Computed values

With SevenNet-l3i5 (machine-learned potential), we obtain for neutral antisite molybdenum on the sulfur sublattice in MoSSe (P-6m2) ((0001) biaxial strain ε = +2%, 24-atom cell, relative to the pure elements) (remark: doubtful: it includes the strain energy of another functional's geometry) an E_f of 4.76 eV.

With DFT-PBEsol, we obtain for TaP (tantalum monophosphide) (I4_1md) a mean atomic volume of 15.5 A^3/atom.

With revPBE, we obtain for Sn2SiGeO8 (P1) a ΔHf of -1.63 eV per atom.

Measurements on bulk GaN (cubic, F-43m) find a band gap of 3.3 eV. With HSE06@PBE, we obtain for the (110) surface of zinc-blende GaN (F-43m) (6.4 Å film) a theoretical minimum direct band gap of 2.731 eV.

Calculations on Ta3CP2 (R32) with DFT-PBE yield a mean atomic volume of 14.6 A^3/atom.

Experiment gives bulk BN (phase not stated) a band gap of 6.0 eV (indirect). With hybrid DFT (HSE06), we obtain for the (10-10) surface of w-BN (P63mc) (4.4 Å film) a theoretical electronic band gap of 5.60 eV.

Experiment gives CdS (P63mc) a band gap of 2.4 eV (295 K). Calculations on wurtzite CdS (P63mc) with PBE+D3(BJ) yield a theoretical largest energy gap near the Fermi level of 1.425 eV and a theoretical energy gap between occupied and unoccupied states of 1.425 eV.

Calculations on the (010) surface of silver palladium oxide Ag2PdO2 (Immm) (4.6 Å thin film) with DFT-PBE yield an E_surf of 0.72 J m⁻².

In the lab, CsCdBr3 (P63/mmc) shows an optical gap of 4.1 eV (experimental value quoted from earlier work). Calculations on CsNiCl3-type cesium cadmium tribromide with HSE06@PBE yield a theoretical electronic band gap of 4.03 eV.

With MACE-MPA-0 (machine-learned potential), we obtain for Y6Fe3Cu (P-3) a Hill-averaged shear modulus GH of 20.47 GPa, a Young's modulus (Voigt–Reuss–Hill average) of 54.48 GPa, a maximum zone-centre phonon frequency ω_max of the modelled cell of 308.8 cm⁻¹, an enthalpy of mixing ΔH_mix from the P63/m end members Y3Cu2 and Y3Fe2 of 39.2 meV per atom, a Voigt-Reuss-Hill Poisson ratio ν_VRH of 0.330 and a vL (polycrystal) of 3.834 km s⁻¹.

Calculations on the (10-10) surface of MgAu2Al intermetallic (P6_3/mmc) (3.8 Å thin film) with DFT-PBE yield a workfunction of 4.16 eV.

Calculations on a sheet of NbOBrI (C2) (1 layer thick) with HSE06@PBE yield an E_vac − E_CBM of 4.19 eV.

Calculations on SnSi3Ge4 (P-43m) with PET-OMAD-S (machine-learned potential) yield a Hill-averaged shear modulus GH of 33.80 GPa, a Young's modulus (Voigt–Reuss–Hill average) of 86.89 GPa, an enthalpy of mixing ΔH_mix from the F-43m end members SiGe and SnGe of 33.86 meV per atom, a Voigt-Reuss-Hill Poisson ratio ν_VRH of 0.285, a hardness (Vickers, empirical estimate) of 5.104 GPa and a vL (polycrystal) of 5.011 km s⁻¹.

Calculations on the lanthanum scandium hydride LaScH4 (R-3m) with DFT-PBE yield an average DOS within approximately ±0.4 eV of the Fermi level of 0.310 states/eV per atom.

With DFT-PBEsol, we obtain for an aluminum substitutional on silicon in CdSiCTe (P3m1) (1 in every 9 substituted) an average DOS within approximately ±0.4 eV of the Fermi level of 0.255 states/eV per atom.

With DFT-PBEsol, we obtain for the (11-20) surface of YAlN2 (R-3m) (9.6 Å film) an average nearest-neighbour interatomic distance of 1.998 Å, a z_max − z_min of the slab's atomic positions of 8.715 Å and a closest atom–atom distance of 1.892 Å.

With DFT-PBEsol, we obtain for AlYGa4Sc2N8 (I-4m2) a mean atomic volume of 12.7 A^3/atom.

With PW91, we obtain for the MoGeSi(001) surface (Cmcm) (11.6 Å thin film) a workfunction of 4.25 eV.

Calculations on a (001) film of sodium copper indium phosphide Na2CuInP2 (around 7 angstroms thick, outermost sodium swapped out for mercury) with DFT (LDA) yield a workfunction of 5.29 eV.

Calculations on the (111) surface of cubic Ag2O (Pn-3m) (5.4 Å film) with DFT (r2SCAN) yield an IP of 5.39 eV.

With DFT-PBEsol, we obtain for orthorhombic lanthanum titanium trioxide (Pnma) a ΔHf of -3.34 eV per atom.

With DFT-PBE, we obtain for a hafnium substitutional on lanthanum in rock-salt lanthanum monoantimonide (Fm-3m) (1 in every 16 substituted) (remark: doubtful: it includes the strain energy of another functional's geometry) a substitutional energy of 2.08 eV.

Calculations on neutral antisite tantalum on the silver sublattice in silver tantalum sulfide AgTaS3 (Cmcm) (30-atom supercell, referenced to the pure elements) with DFT (r2SCAN) (remark: doubtful: it includes the strain energy of another functional's geometry) yield an E_f of 1.32 eV.

Calculations on D022 titanium trialuminide (I4/mmm) with DFT (r2SCAN) yield an average DOS within approximately ±0.4 eV of the Fermi level of 0.410 states/eV per atom.